According to r²SCAN, for the best-conducting or the mean polarisation, tetragonal TeI4F2 (I4/mmm, #139) has an interband onset energy (interband ε₂ = 1, best-conducting or average polarisation) of 4.42 eV and an energy of the lowest-lying plasmon mode for the most conducting or the mean polarization of 3.51 eV.
According to r2SCAN, KLaO2 (R-3m) (remark: without LO-TO splitting) has an ω_max(Γ) of 419 cm-1.
According to r2SCAN, orthorhombic Be3Zr2Si (Pmmn, #59) has an intrinsic resistivity at 300 K of 24.3 μΩ cm.
At the r2SCAN level, triclinic Cu2TaRb5P4 (P-1, #2) shows a calculated density of 4.04 g/cc, a ΔE vs. competing phases of 22 meV per atom and a cohesive energy of the solid of 3.25 eV per atom.
According to r2SCAN, Cs3BaSbTe (P3m1) has an E_form of -1.07 eV per atom.
According to PBEsol, CrB-type CaSi has a phonon-limited resistivity along the most conductive direction at 300 K of 20.66 μΩ cm, a resistivity anisotropy ρ_max/ρ_min of 2.71 and a resistivity of a square wire of width 8 nm at 300 K of 35.4 μΩ cm.
According to r2SCAN, monoclinic Re2O5 (P2/m, #10) (spin polarisation off) has an E_form of -1.64 eV per atom.
According to optB86b-vdW, SnI2Cl6 (C2/m) has a calculated density of 3.41 g/cc and a ΔE vs. competing phases of 50 meV per atom.
According to r2SCAN, KLaCd2O4 (P-3m1) has a conduction-band density of states effective mass of 0.35 m0, a minimum directional electron effective mass of 0.28 m0, a largest principal value of the conduction-band effective mass tensor of 0.61 m0, a splitting between the lowest and next conduction bands at the conduction band minimum of 1.06 eV, a hole density-of-states effective mass of 3.40 m0 and a m_h* along the lightest direction of 1.29 m0.
At the r2SCAN level, tetragonal Li2SiAs2 (P-4m2, #115) shows a theoretical minimum vertical gap between the valence and conduction bands of 0.18 eV.
According to a learned potential, on a structure that the potential relaxed and DFT didn't, trigonal TiPb2S2 (P-3m1, #164) has a volume after relaxation with a machine-learning interatomic potential instead of DFT of 22.51 Å3/atom, a MLIP formation energy (MLIP-relaxed structure, no DFT relaxation) of -0.873 eV per atom and a ML-potential decomposition energy (negative if stable, structure relaxed by the potential and not by DFT) of 14 meV per atom.
At the r²SCAN+rVV10 level, tetragonal HgBaSbH (P4/nmm, #129) shows a volume per atom of 24.6 Å3/atom.
At the r2SCAN level, KI2O5F (Pc) shows a volume per atom of 18.8 Å3/atom.
At the HSE06 level, Ba2ScSbO6 (Fm-3m) shows a theoretical electronic band gap of 5.35 eV. Experimentally, it has a band gap of 4.2 eV (powder, diffuse reflectance).
At the r²SCAN+rVV10 level, tetragonal TiLi2P2 (I-42d, #122) shows an E_form of -0.72 eV per atom.
At the r2SCAN level, hexagonal GaInSe3 (P61, #169) shows a calculated density of 5.12 g/cc, a ΔE vs. competing phases of -12 meV per atom and a cohesive energy of the solid of 3.27 eV per atom.